Task: estimate the PBEsol result for the trigonal In$_2$AlAs$_2$Sb (11$\bar{2}$0) surface (P3m1) (thickness t = 6.5 Å).
Answer: ionization potential (IP) 4.94 eV

Task: estimate the rSCAN result for the diamond-cubic Ge (001) surface (Fd$\bar{3}$m) (H-capped slab of thickness 10.0 Å).
Answer: ionization potential (IP) 4.94 eV

Task: estimate the LDA result for a two-dimensional structure of monoclinic ZrPtSe$_4$ (P2/m) (N = 2 layers) (remark: doubtful: the cells may differ in a second way, such as a distortion that only some of them made, so their differences needn't come from the stated change).
Answer: ionization potential (IP) 5.64 eV

Q: What does HSE06@PBE give for a two-dimensional structure of 2H-WS$_2$ (N = 3 layers)?
A: The ionization potential (IP) is 5.41 eV.
When WS2 (R3m) is measured, the ionisation energy is 5.74 eV (film, 1 layer).